Computed values

DD-PBE0 gives Si3CO8 in C2 a calculated smallest direct gap of 10.79 eV. HISS gives tetragonal Cd$_2$SeO in No. 115 a calculated smallest direct gap of 1.372 eV, a shear modulus (Hill average) of 18.89 GPa, a Young's modulus (Hill average) of 52.34 GPa, an elastic constant C11 of 122.5 GPa, an elastic constant C12 of 71.45 GPa and an elastic constant C13 of 67.84 GPa. DFT (PBEsol) predicts that chalcopyrite zinc silicon arsenide has a calculated smallest direct gap of 1.031 eV. As measured, it has a smallest direct gap of 2.13 eV (300 K, A transition, electroreflectance). PBE0@PBE gives cubic silica in No. 227 a calculated smallest direct gap of 7.988 eV. As measured, SiO2 (P42/mnm) has an optical gap of 8.75 eV (single crystal, 290 K, optical absorption threshold).